Calculated properties

BN (space group P-6m2, #187) by vdW-DF2 (remark: without LO-TO splitting) => highest-frequency Γ mode without LO–TO splitting 1302 cm^-1 [experimental value: BN (hexagonal, AA' stacking, P63/mmc): highest zone-centre phonon 1366 cm⁻¹ (Raman spectroscopy)]